First-principles data

## MnH2O2 (P-3m1), using the MgH2O2 cell parameters
r²SCAN+rVV10 results
bulk modulus: 104 GPa
experiment: MnH2O2 (CdI2-type layered hydroxide, P-3m1): bulk modulus = 37 GPa (high-pressure powder XRD)